Cu2FeI4 (I-42m) | r2SCAN+U | volume per atom 32.2 Å³/atom
La1 Pt1 Si1 (I4_1md) | r²SCAN | volume per atom 22.2 Å³/atom
Ge1 Pa3 (Pm-3m) | r²SCAN | volume per atom 22.4 Å³/atom
Ca3Si8P14 (P21/c) | r²SCAN | volume per atom 20.6 Å³/atom
perovskite SrBiO3 | r²SCAN | volume per atom 15.5 Å³/atom [experiment: volume 15.38 Å³/atom (diffraction)]
Cr1 Ga1 Ge3 Ti3 (P-31m) | r²SCAN | volume per atom 15.5 Å³/atom
B1 Ce2 Pt2 Rh4 (I4/mmm) | r²SCAN | volume per atom 15.8 Å³/atom
GaSe2 (P21/c) | r2SCAN+rVV10 | volume per atom 27.4 Å³/atom
Hg2 La1 Mg5 (Immm) | r²SCAN | volume per atom 24.2 Å³/atom
Co3 Sc1 Ti2 (P4/mmm) | r²SCAN | volume per atom 14.1 Å³/atom
Cl1 F1 Na6 O8 S2 (Fm-3m) | r²SCAN | volume per atom 14.0 Å³/atom [experiment: volume 14.19 Å³/atom (diffraction)]
YPtSb (F-43m) | GGA-PBEsol | volume per atom 23.2 Å³/atom [experiment: volume 23.05 Å³/atom (diffraction)]
Cs2 H6 Pd1 (Fm-3m) | r2SCANh | volume per atom 20.2 Å³/atom
Sr3VO6 (P-1) | r²SCAN | volume per atom 15.5 Å³/atom
Fe(C4H8O2)Cl2·2H2O (P2_1/c) | r2SCAN+rVV10 | volume per atom 9.5 Å³/atom [experiment: volume 10.00 Å³/atom (100 K, diffraction)]
MnCo3 (Fm-3m) | r²SCAN | volume per atom 11.5 Å³/atom
Au1 Mn3 N1 (Pm-3m) | r²SCAN | volume per atom 13.0 Å³/atom
Cd2 Ge1 P4 Si1 (I-4) | r²SCAN | volume per atom 21.8 Å³/atom
Pd5 Se8 (F-43m) | r²SCAN | volume per atom 22.2 Å³/atom
HfCuSi (Pnma) | r²SCAN | volume per atom 15.0 Å³/atom
H4 Na2 Pd1 (I4/mmm) | r²SCAN | volume per atom 12.9 Å³/atom
Ba1 La1 Mg1 O6 Ru1 (I-4) | r2SCAN+rVV10 | volume per atom 12.5 Å³/atom
Mn5Si3-type Zr5Si3 | r²SCAN | volume per atom 19.3 Å³/atom [experiment: volume 18.71 Å³/atom (diffraction)]
alacranite (As8S9) | r2SCAN+rVV10 | volume per atom 25.2 Å³/atom [experiment: volume 25.21 Å³/atom (diffraction)]
Fe1 K3 O3 (C2/m) | r2SCANh | volume per atom 17.7 Å³/atom [experiment: volume 18.04 Å³/atom (diffraction)]
Ca3BN3 (P4/mmm) | r2SCAN+rVV10 | volume per atom 14.4 Å³/atom [experiment: volume 14.78 Å³/atom (diffraction)]
Fe8 Mn1 (I4/mmm) | r²SCAN | volume per atom 11.9 Å³/atom
Ga2 Sr1 Te4 (Cccm) | r2SCAN+rVV10 | volume per atom 32.8 Å³/atom [experiment: volume 32.54 Å³/atom (diffraction)]
tetragonal strontium carbide | r²SCAN | volume per atom 19.1 Å³/atom [experiment: volume 19.09 Å³/atom (diffraction)]
Ag1 Ga1 O8 Se2 (R-3) | r2SCAN+rVV10 | volume per atom 12.1 Å³/atom
Bi1 S2 Sc4 (Cmcm) | r²SCAN | volume per atom 20.9 Å³/atom
YCoC (P42/mmc) | r²SCAN | volume per atom 15.3 Å³/atom